Calculated properties

r²SCAN run on orthorhombic Cd2HgSTe2 in Imm2, #44, +1.6% strain applied along the [001] axis finished: lattice constant a = 4.481 Å, lattice constant b = 4.482 Å, lattice constant c = 19.13 Å, density = 6.160 g/cm³, mean distance to the nearest neighbour = 2.715 Å, shortest distance from Te to its first shell of neighbours = 2.817 Å
GGA-PBE run on ordered W0.5Mo0.5Te2, 2D slab, +2% equibiaxial in-plane strain finished: energy relative to the unstrained cell = 10.48 meV/atom, mean in-plane stress, positive in tension = 2.173 N/m
GGA-PBE run on trigonal ordered ZnS0.5Se0.5 in P3m1, #156, -1% strain applied along the [11-20] axis (remark: without LO-TO splitting) finished: highest zone-center phonon = 286 cm-1
HSE06@PBE run on YLuCl6, 2D slab, +3% equibiaxial in-plane strain finished: electron affinity = 2.43 eV
GGA-PBEsol run on tetragonal Hf2Ti2VN5 in I4/mmm, #139, at p = 8 GPa finished: lattice constant a = 3.036 Å, lattice constant c = 21.34 Å, density = 9.688 g/cm³, mean distance to the nearest neighbour = 2.059 Å, shortest distance from Hf to its first shell of neighbours = 2.138 Å, longest distance from Hf to its first shell of neighbours = 2.291 Å
LDA run on trigonal ordered AlP0.5Sb0.5 in P3m1, #156 finished: lowest optical phonon at the zone centre (negative if imaginary) = 65.21 cm⁻¹
SevenNet-l3i5 (machine-learned potential) run on CoPt2Ni3Si6 in P4mm, +1% biaxial strain in the (001) plane finished: volume = 12.6 Å³/atom
GGA-PBE run on GeSi9 in Imm2 finished: computed smallest direct gap = 0.774 eV
TPSS run on monoclinic Al5InAsSb5 in Cm, #8 finished: electron effective mass = 0.10 m_e
PET-OMAD-S (machine-learned potential) run on Zr3WRu2Si3 in Amm2, +3% biaxial strain in the (001) plane finished: energy relative to the unstrained cell = 27.46 meV/atom, mean in-plane stress, positive in tension = 8.876 GPa
LDA run on trigonal InB5N5P in P3m1, #156 finished: computed band gap = 0.00 eV
GGA-PBE run on tetragonal zircon BVO in I4_1/amd, #141, +1.2% (001) biaxial strain finished: lattice constant a = 7.483 Å, lattice constant c = 6.430 Å, density = 5.976 g/cm³, mean distance to the nearest neighbour = 1.852 Å, shortest distance from Bi to its first shell of neighbours = 2.454 Å, longest distance from Bi to its first shell of neighbours = 2.508 Å [observed: unstrained BiVO4 (I41/amd): a = 7.305, c = 6.463 Å (300 K, synchrotron powder XRD); unstrained BiVO4 (dreyerite, I41/amd): density = 6.25 g/cm³ (X-ray)]
LDA run on trigonal ordered Hg0.5Zn0.5S in P3m1, #156, at p = 4 GPa finished: lattice constant a = 3.828 Å, lattice constant c = 32.35 Å, density = 6.674 g/cm³, mean distance to the nearest neighbour = 2.331 Å, shortest distance from Zn to its first shell of neighbours = 2.249 Å, longest distance from Zn to its first shell of neighbours = 2.314 Å
GGA-PBE run on hexagonal ScTi6Sn6 in P6/mmm, #191 finished: density of states within about 0.4 eV of the Fermi level = 1.000 states/eV per atom
GGA-PBEsol run on cubic MoNiSi in F-43m, #216, with the lattice vectors of MoIrSi (remark: without LO-TO splitting) finished: highest zone-center phonon = 224 cm-1
PBE+D3(BJ) run on MoReS2Se2 in P-6m2, +0.5% uniaxial strain along [1-100] finished: density of states within about 0.2 eV of the Fermi level = 0.402 states/eV per atom, energy relative to the unstrained cell = 0.205 meV/atom, uniaxial stress, positive in tension = 0.818 GPa
r²SCAN run on SnGeBi4Te8, 2D slab, +2.4% equibiaxial in-plane strain finished: electron affinity = 4.58 eV
r²SCAN run on ilmenite AgSbO3 in R-3 finished: electron effective mass = 0.25 m_e
rev-vdW-DF2 run on Pb6PAs3 in R-3m, +0.5% biaxial strain in the (0001) plane finished: energy relative to the unstrained cell = 0.200 meV/atom, mean in-plane stress, positive in tension = 0.173 GPa
rev-vdW-DF2 run on hexagonal Mn2AsP2 in P6_3/mmc, #194, +2.25% (11-20) biaxial strain finished: density of states within about 0.2 eV of the Fermi level = 0.744 states/eV per atom, energy relative to the unstrained cell = 9.601 meV/atom, mean in-plane stress, positive in tension = 5.214 GPa
LDA run on tetragonal CdGeSe2 in I4/mcm, #140, with the lattice vectors of CdGeS2 finished: computed band gap = 0.00 eV
PET-OMAD-S+D3(BJ) (machine-learned potential) run on BiSbSeTe2 in R3m, +1.5% biaxial strain in the (0001) plane finished: lowest optical phonon at the zone centre (negative if imaginary) = 50.32 cm⁻¹
LDA run on rutile titanium dioxide, -0.75% (100) biaxial strain finished: energy relative to the unstrained cell = 1.030 meV/atom, mean in-plane stress, positive in tension = -2.186 GPa
TPSS run on tetragonal Ga2AlPAs2 in I-4m2, #119 finished: formation energy = -0.41 eV/atom